Computed values

ordered Ge₀.₅Si₀.₅O₂ (No. 65) by rigid-ion Morse (force field) -> volume 8.9 Å3/atom
PtSTe (P3m1) by PBE -> volume 21.7 Å3/atom
Ni₂CuSn (No. 40) by PBE -> volume 13.5 Å3/atom; vs expt.: Ni2CuSn (Fm-3m): volume = 13.05 Å³/atom (diffraction)
BaCd (No. 221) by LDA -> volume 34.1 Å3/atom